Task: estimate the r2SCAN+rVV10 result for Sr4O3 [R-3m].
Answer: mean atomic volume 21.0 Å3/atom

Q: What does r2SCAN meta-GGA give for Cd3GaSbSe2S [Pmm2]?
A: The mean atomic volume is 28.0 Å3/atom.

Task: estimate the r2SCAN meta-GGA result for Lu5Y5Pt8Cu2Sn2Sb8 [I-4].
Answer: mean atomic volume 23.1 Å3/atom

Task: estimate the r2SCAN+rVV10 result for CsW(O2)F5 [C2].
Answer: mean atomic volume 16.8 Å3/atom

Task: estimate the optB86b-vdW result for α-GeS.
Answer: mean atomic volume 20.4 Å3/atom
Measurements on it find a volume of 20.48 Å³/atom (diffraction).

Task: estimate the DFT (PBEsol) result for Ca2Lu3N4 [R-3m].
Answer: mean atomic volume 15.9 Å3/atom

Task: estimate the r2SCAN meta-GGA result for RbK3Mg2Sb2 [P4mm].
Answer: mean atomic volume 42.1 Å3/atom

Q: What does r2SCAN meta-GGA give for FeHfTe [F-43m]?
A: The mean atomic volume is 18.2 Å3/atom.

Task: estimate the r2SCAN meta-GGA result for Mg4ZrN3 [R-3m].
Answer: mean atomic volume 14.4 Å3/atom

Q: What does r2SCAN meta-GGA give for Ti2Ta2N5 [C2/m]?
A: The mean atomic volume is 10.7 Å3/atom.

Q: What does r2SCAN meta-GGA give for CaCu2Si2 [I4/mmm]?
A: The mean atomic volume is 16.1 Å3/atom.
When it is measured, the volume is 16.32 Å³/atom (diffraction).

Q: What does r2SCAN meta-GGA give for KScVO4F [Pna2_1]?
A: The mean atomic volume is 16.5 Å3/atom.

Task: estimate the r2SCAN meta-GGA result for L21 Ru2FeSi.
Answer: mean atomic volume 12.7 Å3/atom

Q: What does r2SCAN+rVV10 give for Zn5In18AlO5N19 [Pm]?
A: The mean atomic volume is 14.4 Å3/atom.

Task: estimate the DFT (PBEsol) result for HfTaHgC [R3m].
Answer: mean atomic volume 15.8 Å3/atom

Task: estimate the HSE06 hybrid DFT result for Zn4B6O12Se [I-43m].
Answer: mean atomic volume 9.8 Å3/atom
When it is measured, the volume is 9.85 Å³/atom (120 K, diffraction).

Task: estimate the HSEsol result for LiCaBr3Cl2 [Pnma].
Answer: mean atomic volume 27.5 Å3/atom

Q: What does r2SCAN meta-GGA give for Sc3TaN4 [P3m1]?
A: The mean atomic volume is 11.1 Å3/atom.

Task: estimate the r2SCAN meta-GGA result for HfTi5Sb2 [P-4m2].
Answer: mean atomic volume 18.5 Å3/atom

Task: estimate the r2SCAN+rVV10 result for Nb2NiSe6 [C2/m].
Answer: mean atomic volume 21.4 Å3/atom

Task: estimate the HSE06 hybrid DFT result for LaSiBO5 [Pc].
Answer: mean atomic volume 11.8 Å3/atom
Experimentally, LaSiBO5 (P31) has a volume of 11.33 Å³/atom (diffraction).

Task: estimate the r2SCAN meta-GGA result for NaLiSi2 [C2/c].
Answer: mean atomic volume 21.3 Å3/atom

Task: estimate the r2SCAN meta-GGA result for ZnCo3Te4 [P-43m].
Answer: mean atomic volume 27.0 Å3/atom

Task: estimate the r2SCAN meta-GGA result for Ti6Fe7 [I4/mmm].
Answer: mean atomic volume 12.8 Å3/atom